DFT results

Formula, Space group, Case, Functional, Atomic volume [Å3/atom], measured
tetragonal Nb₆InSn, P4̄m2, superlattice period 2 + 2, DFT-PBEsol, 18, -
Mg4Y6AlZn, P2/m, 1 + 1 superlattice, SevenNet-l3i5 (machine-learned potential), 26, -
orthorhombic BaSrNi₂Zn₂Si₄, C222, -, r²SCAN+rVV10, 18, -
tetragonal Nb₂Ni₃, P4/nmm, -, DFT-PBEsol, 13, -
Ir2PtNi, I-4m2, -, DFT-PBEsol, 13, -
orthorhombic TaCu₂Pd, Pmmn, -, EAM (force field), 14, -
ScSb, P63/mmc, -, MACE-MPA-0 (machine-learned potential), 26, ScSb (Fm-3m): volume 25.05 Å³/atom (diffraction)
Hg2SeS, P-4m2, 2 + 2 superlattice, CHGNet 0.3.0 (machine-learned potential), 29, -
monoclinic Sr₂La₂CoRh, C2/m, superlattice period 2 + 2, DFT-HSE06, 33, -
tetragonal AgGa₃P₂Se₂, P4̄m2, -, PET-MAD-S 1.6 (machine-learned potential), 22, -
tetragonal Zr₄MnFe₃, P4/mmm, -, DFT-PBEsol, 15, -
tetragonal Ti₈CoIr, P4/m, superlattice period 1 + 1, MACE-MPA-0 (machine-learned potential), 16, -
orthorhombic Ti₆GeSb, Amm2, superlattice period 1 + 1, DFT-r2SCAN, 17, -
Sc3Hf, P21/m, -, PET-OMAD-S (machine-learned potential), 23, -
tetragonal SiGeS₄, I4̄, superlattice period 1 + 1, rSCAN, 23, -
cubic CdAlPd₂, Fm3̄m, -, PET-MAD-S 1.6 (machine-learned potential), 16, -
trigonal YLuTa₂N₄, P3̄m1, superlattice period 1 + 1, DFT-r2SCAN, 12, -
wurtzite-derived Zn2SbN3, Cmc21, -, DFT-r2SCAN, 13, -
orthorhombic Ge₃SSeTe, Imm2, -, DFT-HSE06, 24, -
Cr3Si-type Ti₃Pt, -, -, PET-OMat-S (machine-learned potential), 16, volume 15.91 Å³/atom (diffraction)
CuRuAl2, P4/mmm, 4 + 4 superlattice, DFT-PBEsol, 13, -
anti-ThCr2Si2-type Gd₂BiO₂, -, -, DFT-HSE06, 21, -
Os8AlGa, P4/m, 1 + 1 superlattice, optPBE-vdW, 15, -
rhombohedral perovskite KNbO₃, -, -, MS0, 13, KNbO3 (P4mm): volume 12.98 Å³/atom (diffraction)
TaCoNiAl, F-43m, 1 + 1 superlattice, DFT-PBEsol, 13, -
chalcopyrite ZnGeAs₂, I4̄2d, -, DFT-PBEsol, 22, volume 22.40 Å³/atom (diffraction)
monoclinic Cd₂In₂BiSbSe₂, Pm, superlattice period 2 + 2, PET-OMat-S (machine-learned potential), 34, -
tetragonal Ti₄CoCuAl₄, P4mm, superlattice period 2 + 2, EAM (force field), 16, -
ZrTiTe2, P-6m2, 1 + 1 superlattice, r²SCAN-L, 23, -
hexagonal LaNi, P6₃/mmc, -, MACE-MPA-0 (machine-learned potential), 23, -
monoclinic Sr₂CaMgPb₂, P2₁/c, superlattice period 2 + 2, SevenNet-0 (machine-learned potential), 34, -
tetragonal Pt₂Pd₂SiGe, P4mm, superlattice period 1 + 1, DFT-PBEsol, 15, -